Calculated properties

1. Ni-Rh-Ir compound NiRhIr2 [I-4m2]: r2SCAN interband ε2 (3 eV) 17, interband ε2 (5 eV) 5.4
2. C2H7N [P21/c]: r2SCAN+rVV10 volume 7.1 Å³/atom; vs experimental value: volume 8.25 Å³/atom (180 K, diffraction)
3. Y2Pd5Ag [Pbam]: r2SCAN mean Bader charge (Y) 1.72 e, mean Bader charge (Pd) -0.63 e, mean Bader charge (Ag) -0.28 e
4. Hf2TiC3 [Pnma]: r2SCAN states at Fermi level with spin-orbit coupling 0.12 per eV per atom, cohesive energy with spin-orbit coupling 7.59 eV/atom